r2SCAN predicts that cuprite (dicopper oxide) (pressure: 4 GPa) has a calculated band gap of 0.84 eV. In experiments on Cu2O (cuprite, Pn-3m) at ambient pressure, the band gap is 2.17 eV.
AM05 gives Pb$_{3}$Se$_{2}$Te (space group P$\bar{3}$m1) (remark: doubtful: it includes the strain energy of another functional's geometry) a formation energy of -0.51 eV/atom.
PET-OMAD-S (machine-learned potential) gives D022 tantalum trialuminide (space group I4/mmm) (-3.6% isotropic strain within the (110) plane) (remark: without LO-TO splitting) a highest-frequency Γ mode without LO–TO splitting of 418 cm⁻¹.
PET-OMAD-S (machine-learned potential) gives CuAu-ordered AlGaN$_{2}$ (space group P$\bar{4}$m2) (remark: without LO-TO splitting) a highest-frequency Γ mode without LO–TO splitting of 679 cm⁻¹.
PBE+U predicts that ZnGeN$_{2}$ (zinc germanium dinitride) (space group R$\bar{3}$m) (+0.5% isotropic strain within the (0001) plane) has a volume of 9.8 Å³/atom. Measurements on unstrained ZnGeN2 (Pna21) find a volume of 11.40 Å³/atom (diffraction).
r2SCAN predicts that D022 titanium trialuminide (+1.5% isotropic strain within the (001) plane) has a (ρλ)_ab of 14.09 10⁻¹⁶ Ω m², a ρλ along the c-axis of 14.61 10⁻¹⁶ Ω m², an energy relative to the unstrained structure of 6.075 meV/atom and a ⟨σ$_{∥}$⟩ (tension positive) of 3.945 GPa.
PBEsol gives marcasite FeTe2 (space group Pnnm) a frequency of the lowest Γ-point optical mode (negative values denote imaginary frequencies) of 114.9 cm⁻¹.
PBEsol gives 2H-carborundum (space group P6$_{3}$mc) (-1.5% isotropic strain within the (0001) plane) an a of 3.030 Å, a lattice parameter c of 5.064 Å, a calculated density of 3.308 g/cm^3, a mean NN distance of 1.863 Å, a minimum distance from Si to its nearest neighbors of 1.863 Å and a longest Si bond length in the first coordination shell of 1.892 Å. Measurements on unstrained SiC (2H wurtzite, P63mc) find a density of 3.2 g/cm³ (single crystal, X-ray density, X-ray diffraction). Measurements on unstrained SiC (2H, P63mc) find a = 3.076, c = 5.048 Å.
PBE gives LiCu2P2 (space group I4/mmm) a calculated band gap of 0.00 eV.
PET-OMAD-S+D3(BJ) (machine-learned potential) predicts that Nowotny–Juza lithium zinc nitride (-1.5% isotropic strain within the (111) plane) has a volume of 9.0 Å³/atom. Measurements on unstrained LiZnN (F-43m) find a volume of 9.67 Å³/atom (diffraction).
PBEsol predicts that HfZrV2N4 (space group Cmmm) (remark: not the ground state) has a calculated density of 8.633 g/cm^3, a mean NN distance of 2.167 Å, an a of 6.156 Å, a b lattice parameter of 8.701 Å, a lattice parameter c of 3.071 Å and an average nearest-neighbor distance at the 6-coordinate V site of 2.175 Å.
PBEsol predicts that RbCs$_{3}$I$_{4}$ (space group Pm$\bar{3}$m) has a volume of 54.3 Å³/atom.
r2SCAN predicts that Mo$_{3}$RuN$_{4}$ (space group P$\bar{6}$m2) has a volume of 10.1 Å³/atom.
PBE predicts that WC-type niobium mononitride (-1% strain applied along the [11$\bar{2}$0] axis) has a density of states N(E) averaged over approximately E$_{F}$ ± 0.2 eV of 0.113 states/eV per atom, an energy relative to the unstrained structure of 1.707 meV/atom and a uniaxial tensile stress (negative in compression) of -5.098 GPa.
LDA gives B1 sodium bromide (-1% isotropic strain within the (110) plane) an electron band mass of 0.30 m_0.
PBEsol predicts that Ti$_{2}$CN (space group P4/mmm) (lattice fixed to that of Zr$_{2}$CN) has a compression modulus of 81 GPa.
PET-MAD-S 1.6 (machine-learned potential) gives famatinite Cu3SbS4 (space group I-42m) a volume of 19.4 Å³/atom. Measurements on it find a volume of 19.49 Å³/atom (diffraction).
GW (G0W0 from PBE) predicts that RhNaRb$_{2}$F$_{6}$ (space group Fm$\bar{3}$m) has a calculated band gap of 5.66 eV.
PBEsol predicts that AlBN2 (space group P-4m2) has a second-order elastic constant C$_{33}$ of 522.4 GPa, a second-order elastic constant C$_{44}$ of 202.9 GPa, a Hill-averaged Poisson ratio of 0.224, a Vickers hardness (empirical model) of 27.56 GPa, a speed of sound (longitudinal, polycrystalline) of 12.28 km s⁻¹ and a polycrystalline transverse sound velocity of 7.322 km s⁻¹.
PET-OMat-S (machine-learned potential) gives Zr$_{3}$HfN$_{4}$ (space group P4/mmm) a Hill shear modulus of 130.0 GPa, a VRH Young's modulus of 330.5 GPa, a second-order elastic constant C$_{11}$ of 405.4 GPa, a second-order elastic constant C$_{12}$ of 200.9 GPa, a second-order elastic constant C$_{13}$ of 113.2 GPa and a second-order elastic constant C$_{33}$ of 496.3 GPa.
HSE06@PBE predicts that SbPS4 (space group I-4) has a calculated band gap of 1.01 eV.
PBE predicts that GaInN$_{2}$ (space group P3m1) has a hole effective mass (harmonic mean over directions) of 0.163 m_0.
PBE+rVV10L gives 4H-elemental silver (space group P6$_{3}$/mmc) (pressure: 2.5 GPa) a density of states N(E) averaged over approximately E$_{F}$ ± 0.2 eV of 0.276 states/eV per atom and an avg. Fermi velocity v$_{F}$ of 13.52 10⁵ m/s.
PBEsol predicts that w-boron nitride has a second-order elastic constant C$_{13}$ of 61.44 GPa, a second-order elastic constant C$_{33}$ of 1047 GPa, a second-order elastic constant C$_{44}$ of 332.9 GPa, a Hill-averaged Poisson ratio of 0.122, a Vickers hardness (empirical model) of 58.72 GPa and a speed of sound (longitudinal, polycrystalline) of 16.07 km s⁻¹. In the lab, it shows a Knoop hardness of 34 GPa (wurtzite (w-BN)) and a longitudinal speed of sound of 16000 m/s, or 16 km/s (wurtzite, orientational average, inelastic X-ray scattering). In the lab, BN (cubic, F-43m) shows a Poisson's ratio of 0.15.
PBEsol gives Al$_{2}$GaN$_{3}$ (space group I$\bar{4}$m2) a Θ$_{D}$ (elastic) of 776.2 K.
HSE06 gives Al$_{2}$InN$_{3}$ (space group P3m1) (+3% isotropic strain within the (0001) plane) a calculated E$_{g}$ (direct) of 2.365 eV.
r2SCAN gives vacancy-ordered double perovskite cesium hexaiodotellurate (pressure: 1.5 GPa) an a of 11.50 Å, a calculated density of 5.038 g/cm^3, a mean NN distance of 3.181 Å, a minimum distance from Te to its nearest neighbors of 2.927 Å, a longest Te bond length in the first coordination shell of 2.927 Å and a dilatation ΔV/V of -9.563 %. Experiment gives Cs2TeI6 (cubic, Fm-3m) at ambient pressure a = 11.72 Å and a density of 4.7 g/cm³.
PBEsol gives InP$_{3}$ (indium triphosphide) (space group R$\bar{3}$m) (remark: doubtful) a phonon-limited basal-plane resistivity at room temperature of 62.81 μΩ-cm, a phonon-limited resistivity along the c axis at room temperature of 74.97 μΩ-cm, an electron-phonon interaction constant lambda of 0.233 and an electron mean free path (EMFP) at room temperature of 11.14 nm.
GFN1-xTB (tight binding) predicts that white tin (elemental tin) (+0.8% isotropic strain within the (001) plane) has an energy relative to the unstrained structure of 2.305 meV/atom and a ⟨σ$_{∥}$⟩ (tension positive) of 2.141 GPa.
PBEsol gives hexagonal diamond Si (space group P63/mmc) a Θ$_{D}$ (elastic) of 620.5 K. As measured, Si (Fd-3m) has a Debye temperature of 625 K (approximate value).
MACE-MPA-0 (machine-learned potential) predicts that AlNbCN (space group P3m1) has a volume of 12.8 Å³/atom.
PBEsol on HSE06 bands + SOC gives zinc-blende AlAs (space group F-43m) an isotropic average of the electron mobility at room temperature of 457.4 cm² V⁻¹ s⁻¹, a μ$_{e}$ along the stress axis at room temperature of 457.4 cm² V⁻¹ s⁻¹, an average electron mobility perpendicular to the stress at room temperature of 457.4 cm² V⁻¹ s⁻¹, a μ$_{h}$ (300 K, directional average) of 187.0 cm² V⁻¹ s⁻¹, a hole mobility along the stress direction at room temperature of 187.0 cm² V⁻¹ s⁻¹ and a 300 K mobility of holes averaged over directions perpendicular to the stress of 187.0 cm² V⁻¹ s⁻¹. In experiments on it, the electron mobility is 294 cm²/(V s) (295 K, Hall mobility) and the hole mobility is 100 cm²/(V s) (zincblende).